When InGe2 (I4/mmm) is calculated with LDA (VWN), the electronic DOS in a window of about ±0.2 eV centered on the Fermi energy is 0.442 states/eV per atom and the ⟨v$_{F}$⟩ is 11.47 10⁵ m/s.
We ran PBEsol+DMFT on Mn2Fe3Pd2 (I4mm) (on the lattice of Mn2Fe3Ni2) and found that its largest screened d-shell local moment in the paramagnetic phase is 1.333 Bohr magnetons, its maximum instantaneous local moment of a d shell is 2.219 Bohr magnetons and its quasiparticle mass renormalization is 2.057.
We ran CHGNet 0.3.0+D3(BJ) (machine-learned potential) on Sc3Al3WO12 (R3) and found that its lowest Γ-point phonon frequency excluding acoustic modes (imaginary reported as negative) is 85.54 cm^-1.
We ran HLE17 on InAl$_{5}$P$_{2}$As$_{4}$ (P3m1, No. 156) and found that its m$_{e}$* is 0.14 m0.
We ran PET-OMAD-S (machine-learned potential) on W$_{2}$Fe$_{6}$SiGe$_{3}$ (I4mm, No. 107) (under biaxial strain of -1.2% in the (001) plane) and found that its average volume per atom is 11.5 Å³/atom.
We ran DFT-PBEsol on Ba$_{3}$SrGe$_{2}$O$_{6}$ (P-3m1, No. 164) (under biaxial strain of +2% in the (10-10) plane, other dimensions fixed) (remark: doubtful) and found that its m$_{e}$* is 0.74 m0.
When SnPb$_{4}$Se$_{5}$ (R-3m, No. 166) (+2.4% [1-100] uniaxial strain, lateral dimensions fixed) is calculated with DFT-r2SCAN, the mean nearest-neighbour distance is 3.079 Å, the smallest first-neighbour distance of tin is 3.040 Å and the maximum distance from Sn to its first-shell neighbors is 3.080 Å.
When Y$_{8}$AlSb$_{3}$Te$_{4}$ (R-3m, No. 166) is calculated with MACE-MPA-0 (machine-learned potential), the bulk modulus K is 55 GPa.
We ran HSE06+D3(BJ) on C$_{12}$H$_{6}$Se$_{6}$ (C2/c, No. 15) (at 6 GPa) (remark: doubtful: the cell isn't fully relaxed) and found that its average volume per atom is 11.6 Å³/atom. In experiments on C12H6Se6 (C2/c) at ambient pressure, the volume is 16.01 Å³/atom (295 K, diffraction).
We ran BEEF-vdW on SrZn$_{2}$YTe$_{4}$ (P2/m, No. 10) and found that its electronic DOS in a window of about ±0.2 eV centered on the Fermi energy is 0.459 states/eV per atom.
We ran DFT-HSE06 on Cs$_{2}$H$_{2}$SSe (P-1, No. 2) (at 1.5 GPa) and found that its threshold energy for strong absorption (10 per micrometer) is 5.030 eV, its spectral reflectance at 589 nm is 9.521 %, its RI at 589 nm is 1.893, its imaginary refractive index (589 nm) is 0.000, its RI at 193 nm is 2.300 and its imaginary refractive index (193 nm) is 0.807.
When MnPt$_{2}$Sn (Fm-3m, No. 225) is calculated with OFR2, the ΔE$_{f}$ is -0.37 eV/atom.